Calculated properties

[PBEsol] germanium dioxide (space group I41/amd): density ρ = 5.503 g cm⁻³, average distance from each atom to its closest neighbor = 1.876 Å, unit-cell parameter a = 3.727 Å, unit-cell edge length c = 9.091 Å, d_min(Ge–any atom) = 1.876 Å; vs measured: GeO2 (amorphous): density = 3.667 g/cm³
[PBEsol] hafnium silicon telluride (space group P4/nmm): density ρ = 8.793 g cm⁻³, average distance from each atom to its closest neighbor = 2.743 Å, unit-cell parameter a = 3.638 Å, unit-cell edge length c = 9.538 Å, average of the 5 shortest interatomic distances from the Te site = 3.040 Å; vs measured: density = 8.47 g/cm³ (calculated from lattice parameters), a = 3.67, c = 9.73 Å (diffraction)